Simulation summary

MACE-MPA-0 (machine-learned potential) predicts that HfGe3O8 [Immm, No. 71] has a formation energy of -2.20 eV/atom. PBEsol+D3(BJ) predicts that InAs [C2/m] has a density of states within about 0.2 eV of the Fermi level of 0.518 states/eV per atom and a mean Fermi velocity of 10.63 10⁵ m/s. r2SCAN gives Sr2Ca2As2O [Cmm2, No. 35] (+2% (100) biaxial strain) a hole mass (harmonic mean over directions) of 0.414 m_e, an energy relative to the unstrained cell of 6.705 meV/atom and a mean in-plane stress, positive in tension of 2.129 GPa. r2SCAN predicts that MnGaB3O7 [Cmme] has a net magnetic moment of 0.00 μB/atom. PET-OMat-S (machine-learned potential) gives K4CuCrS4 [I222, No. 23] (-1% (001) biaxial strain) a volume of 26.1 Å³/atom. PBE predicts that In2Ga2Sb3P [R3m, No. 160] (+1% (0001) biaxial strain) has a density of states at the Fermi level of 0.114 states/eV per atom, an energy relative to the unstrained cell of 1.546 meV/atom and a mean in-plane stress, positive in tension of 0.848 GPa. r²SCAN+D3(BJ) predicts that ZrSn2S6 [C2/m, No. 12] has a shortest distance from S to its first shell of neighbours of 2.555 Å and a longest distance from S to its first shell of neighbours of 2.606 Å. Experiment gives In2Te5 (C2/c) a volume of 35.19 Å³/atom (diffraction). PBEsol predicts that In2Te5 [I4/m] has a volume of 33.2 Å³/atom. PW91 gives MnFeIn4O8 [F-43m, No. 216] (+2% biaxial strain parallel to (001), zero out-of-plane strain) (remark: not the ground state) a largest spin moment on one atom of 4.602 μB. HSEsol predicts that Zr3Si3N8 [Pm, No. 6] (constrained to the Ge3Si3N8 lattice) has a computed smallest direct gap of 3.083 eV. SevenNet-0 (machine-learned potential) gives AuFeTe2 [Cm, No. 8] (uniaxial strain ε = +1.5% along [100]) a volume of 28.8 Å³/atom. PET-OMAD-S (machine-learned potential) gives Pb2ZrSnO6 [Amm2, No. 38] an energy relative to the Pmm2 order of -7.783 meV/atom.